Simulation summary

Experimentally, Mg0.5Zn0.5O (alloy, P63mc) has a band gap of 4.5 eV (film). When ordered Mg$_{0.5}$Zn$_{0.5}$O (space group P3m1) (P3m1 order with 33% unlike pairs) is calculated with HSE06@PBE, the computed bandgap is 3.30 eV. We ran LDA (VWN) on Ga$_{2}$NP (space group P-4m2) (-2.4% uniaxial strain along [100]) and found that its computed bandgap is 0.00 eV. Experimentally, SiO2 (phase not stated) has a band gap of 8.95 eV. We ran HSE06@PBE on orthorhombic tridymite (SiO$_{2}$) (space group C222$_{1}$) and found that its computed bandgap is 7.34 eV. We ran PBE0 on Mg2Hg2SeTe3 (space group Pmm2) and found that its computed bandgap is 1.84 eV. When Al$_{3}$In$_{3}$Sb$_{3}$PAs$_{2}$ (space group Cm) (at 1 GPa) is calculated with PBE0, the computed bandgap is 1.43 eV. We ran PBE0 on Mg2SSe (space group P3m1) and found that its computed bandgap is 4.43 eV. When Zr3GeO8 (space group Pmmm) (on the lattice of Sn3GeO8) is calculated with r2SCAN, the computed bandgap is 2.22 eV. As measured, unstrained SiC (6H, P63mc) has a band gap of 3.0 eV (298 K). We ran GFN1-xTB (tight binding) on SiC (space group I-4m2) (+2% biaxial strain in the (001) plane) and found that its computed bandgap is 0.00 eV. As measured, ZnCdSe2 (alloy, F-43m) has a band gap of 2.1 eV (experimental value quoted from Adachi's 2009 compilation). When ZnCdSe2 (space group P3m1) is calculated with HSE06, the computed bandgap is 1.67 eV. In experiments on CdSiO3 (P21/c), the band gap is 5.1 eV (powder, 10 K, synchrotron UV-VUV luminescence excitation edge). We ran HSE06@PBE on CdSiO$_{3}$ (space group R-3c) and found that its computed bandgap is 4.11 eV. When a 2D slab of ZnCd$_{2}$Cl$_{6}$ (+1.2% biaxial strain in its plane) is calculated with LDA, the computed bandgap is 4.04 eV. When Nb$_{2}$SrBa$_{3}$O$_{9}$ (space group P6$_{3}$/mmc) (+1.5% uniaxial strain along [1-100]) is calculated with PBEsol, the computed bandgap is 3.41 eV. We ran PBE+rVV10L on PAsO$_{4}$ (space group Pnma) (-0.8% biaxial strain in the (001) plane) and found that its computed bandgap is 4.62 eV. We ran r2SCAN on ordered Sn$_{0.625}$Ge$_{0.375}$O (space group Imm2) (+1.5% biaxial strain in the (001) plane) and found that its computed bandgap is 0.65 eV. When Ga$_{2}$InScO$_{6}$ (space group P-3m1) (-1% biaxial strain in the (0001) plane) is calculated with HSE06, the computed bandgap is 3.93 eV. In experiments on SnO2 (P42/mnm), the band gap is 3.6 eV (tetragonal). We ran PBEsol on rutile SnO$_{2}$ (space group P4$_{2}$/mnm) and found that its computed bandgap is 0.59 eV.